Calculated properties

Calculations on the (10-10) GaN surface (5.6 Å film) with HSE06@PBE yield a CBM depth below vacuum of 3.66 eV. In the lab, it shows an electron affinity of 4.06 eV ((10-10) face, scanning tunnelling spectroscopy in vacuum).
With PBE+D4, we obtain for the (001) tetragonal HLi4N surface in I41/a (4.9 Å film) a CBM depth below vacuum of 1.28 eV.
With r2SCAN+rVV10, we obtain for a nanosheet of beta-InSe (2 layers) a CBM depth below vacuum of 4.46 eV. In experiments on InSe (layered, R3m), the electron affinity is 4.45 eV (few layers).
With PBE, we obtain for the (110) surface of zinc-blende GaAs in F-43m (10.2 Å film) a CBM depth below vacuum of 4.07 eV. Measurements on it find an electron affinity of 4 eV (zinc blende, single crystal, (110) face, cleaved in UHV).
Calculations on the (110) InSb surface (7.0 Å film) with revTPSS yield a CBM depth below vacuum of 4.40 eV. Experiment gives it an electron affinity of 4.59 eV (single crystal, (110) face, photoelectric threshold minus gap).
Calculations on the (100) orthorhombic Ga2PSb surface in Pmn21 (8.3 Å film) with PBE+D3(BJ) yield a CBM depth below vacuum of 3.83 eV.
Calculations on the (11-20) trigonal AlB2P2Sb surface in P3m1 (5.4 Å film) with PBE yield a CBM depth below vacuum of 4.65 eV.
With HSE06, we obtain for the (10-10) surface of 2H-SiC in P63mc (8.0 Å film, hydrogen-capped) a CBM depth below vacuum of 1.63 eV.
With LDA, we obtain for a (110) thin film of BeP2Sn (about 10 Å thick (on the ordered crystal's own axes), with Sb for the outermost P) a CBM depth below vacuum of 4.35 eV.
Calculations on the (110) surface of InN in F-43m (7.1 Å film) with r2SCAN yield a CBM depth below vacuum of 4.65 eV. Experimentally, InN (P63mc) has an electron affinity of 5.8 eV.
With PBEsol, we obtain for the (001) surface of rock-salt MgSe in Fm-3m (16.3 Å film) a CBM depth below vacuum of 3.43 eV.
With LDA, we obtain for the (11-20) hexagonal C2MgY2 surface in P-6m2 (7.5 Å film) a CBM depth below vacuum of 3.01 eV.
Calculations on the (001) rutile F2Zn surface (6.3 Å film) with LDA yield a CBM depth below vacuum of 3.89 eV.
With PBEsol, we obtain for the (100) tetragonal O4SiSn surface in P-421m (6.7 Å film) a CBM depth below vacuum of 5.80 eV.
With HSE06@PBE, we obtain for the (100) monoclinic Ge2Si3 surface in C2/m (17.1 Å film, hydrogen-capped) a CBM depth below vacuum of 3.43 eV.
Calculations on the (11-20) surface of Cd2Zn3S3Te2 in R3m (6.3 Å film) with PBE yield a CBM depth below vacuum of 3.81 eV.
With LDA, we obtain for a nanosheet of monoclinic Ge2Sb4SeTe7 in Cm (1 layer) (remark: doubtful) a CBM depth below vacuum of 4.23 eV.
With r2SCAN, we obtain for a nanosheet of monoclinic Hf2S5Se3Zr2 in Cm (1 layer) a CBM depth below vacuum of 5.26 eV.
Calculations on a nanosheet of Sb2SeTe2 with HSE06 (remark: doubtful) yield a CBM depth below vacuum of 4.54 eV.
With r2SCAN+rVV10, we obtain for a nanosheet of monoclinic Ga3InSe4 in Cm (1 layer) (remark: doubtful) a CBM depth below vacuum of 3.81 eV.
With LAK, we obtain for the (110) orthorhombic Cd3SSe2 surface in Cmc21 (8.5 Å film) a CBM depth below vacuum of 4.13 eV.
With HSE06@PBE, we obtain for the (001) orthorhombic AuKNa2O2 surface in Pnnm (4.0 Å film) a CBM depth below vacuum of 0.73 eV.
With r2SCAN, we obtain for the (010) surface of PtGeO3 in Cc (11.7 Å film) a CBM depth below vacuum of 5.31 eV.
Calculations on a nanosheet of monoclinic Br4CoNi in C2/m (2 layers) with PBE+U yield a CBM depth below vacuum of 4.54 eV.